Computed values

Within MACE-MPA-0 (machine-learned potential), Mo1 Si4 Ti3 (Pmmm) is found to have a volume of 14 Å³ per atom. CsRb2Ag3BiSb (R3m) was studied in SCAN+rVV10, where its volume equals 34 Å³ per atom. Experiment gives Pt1 S2 (P-3m1) a volume of 18.26 Å³/atom (diffraction). Pt1 S2 (Pbca) was studied in SCAN+rVV10, where its volume equals 20 Å³ per atom. Within DFT (PBEsol), Cu3 Ir2 Ru3 (P-3m1) is found to have a volume of 13 Å³ per atom. Experimentally, Np1 Ru2 Si2 (I4/mmm) has a volume of 16.33 Å³/atom (diffraction). Np1 Ru2 Si2 (I4/mmm) was studied in DFT (PBEsol), where its volume equals 16 Å³ per atom. Within rigid-ion Morse (force field), Zn2Sn2SiGeO10 (C2) is found to have a volume of 13 Å³ per atom. Within MEAM (force field), Co3 Cu4 (Imm2) is found to have a volume of 12 Å³ per atom. Within DFT (PBEsol), Au1 Bi2 Cu1 Te6 (Cm) is found to have a volume of 32 Å³ per atom. Within DFT (PBEsol), Co3 La2 Pt6 Rh1 (C2/m) (remark: not the ground state) is found to have a volume of 17 Å³ per atom. Within r2SCAN+D3(BJ)-ATM, Sr3Zn2Sn4 (C2/m) is found to have a volume of 28 Å³ per atom. In experiments on Ti3Sb (Pm-3n), the volume is 17.76 Å³/atom (diffraction). Ti3Sb (I4/mcm) was studied in PET-OMat-S (machine-learned potential), where its volume equals 18 Å³ per atom. Ca2 O2 S2 Sn1 (Pbam) was studied in DFT (PBEsol), where its volume equals 18 Å³ per atom. Au3 Sn3 Sr1 (Pmmn) was studied in DFT (r2SCAN), where its volume equals 24 Å³ per atom. F3 Ga1 Rb1 (P-1) was studied in DFT (PBEsol), where its volume equals 19 Å³ per atom. Within DFT (r2SCAN), Br6 Ca1 Mg1 Na2 (R3) is found to have a volume of 29 Å³ per atom. ordered YTe0.5Se0.5 (P4mm) was studied in DFT (r2SCAN), where its volume equals 27 Å³ per atom. Measurements on Cs1 H1 (Fm-3m) find a volume of 32.40 Å³/atom (diffraction). Cs1 H1 (P6_3/mmc) was studied in hybrid DFT (HSE06), where its volume equals 32 Å³ per atom. SrS3 (P-421m) was studied in DFT (PBEsol), where its volume equals 21 Å³ per atom. Ca2Pd2TeSeO12 (C2) was studied in r2SCAN+D3(BJ)-ATM, where its volume equals 12 Å³ per atom. Within DFT (PBEsol), Ni4Al2Si5Ge (P1) is found to have a volume of 13 Å³ per atom. ordered Y3Ag2Al0.5Ga0.5 (C2/m) was studied in DFT (PBEsol), where its volume equals 23 Å³ per atom. Ag1 Ga1 Mg2 Se4 (I-42m) was studied in hybrid DFT (HSE06), where its volume equals 26 Å³ per atom. Within EAM (force field), TiAu9 (C2/m) is found to have a volume of 17 Å³ per atom. Within hybrid DFT (HSE06), Ag1 Al1 Hg2 Te4 (I-42m) is found to have a volume of 33 Å³ per atom. CsRbHCl (R3m) was studied in DFT (r2SCAN), where its volume equals 35 Å³ per atom. Within DFT (PBEsol), La2 O6 Sc1 Y1 (R3) is found to have a volume of 15 Å³ per atom. Within WC, Ag1 F4 Sb1 (P4/mmm) is found to have a volume of 15 Å³ per atom. Hf5 In1 (P-62m) was studied in DFT (PBEsol), where its volume equals 21 Å³ per atom. Experiment gives MgPt3 (P4/mmm) a volume of 14.00 Å³/atom (diffraction). Within DFT (r2SCAN), Cu3Au-type MgPt3 is found to have a volume of 15 Å³ per atom. Within DFT (PBEsol), B5 C1 Mo4 Sc4 (P1) is found to have a volume of 14 Å³ per atom. Within DFT (PBEsol), Mn4Fe4PdPtNi2 (Cm) (remark: doubtful) is found to have a volume of 11 Å³ per atom. Within hybrid DFT (HSE06), F6 In1 Ti1 Tl1 (Cm) is found to have a volume of 18 Å³ per atom.